Computed values

[HSE06@PBE] SnGeSSe [Pm], sheet, 1 layer: calculated smallest direct gap = 2.044 eV
[PBEsol] zinc-blende gallium phosphide: calculated smallest direct gap = 1.667 eV; vs experimental value: smallest direct gap = 2.78 eV (zincblende, 300 K)
[HSE06@PBE] Mg3ZnCd2Te6(010) [Cm], thickness t = 20.4 Å: calculated smallest direct gap = 2.349 eV
[r2SCAN] rock-salt sodium hydride(001), thickness t = 16.8 Å: calculated smallest direct gap = 4.414 eV
[PBE0@PBE] Hf2Se3S [Cm], freestanding sheet, 2-layer slab: calculated smallest direct gap = 1.987 eV; vs experimental value: bulk Hf2Se3S (alloy, P-3m1): band gap = 1.35 eV (300 K, optical absorption edge)
[HSEsol] NaLi2Sc3N3Cl3(010) [Cm], thickness t = 5.0 Å: calculated smallest direct gap = 3.079 eV
[HSE06@PBE] alpha-cristobalite silica(001) [P41212], thickness t = 15.8 Å: calculated smallest direct gap = 5.744 eV; vs experimental value: bulk SiO2 (P42/mnm): optical gap = 8.75 eV (single crystal, 290 K, optical absorption threshold)
[HSE06] 2H-tungsten ditelluride: calculated smallest direct gap = 1.359 eV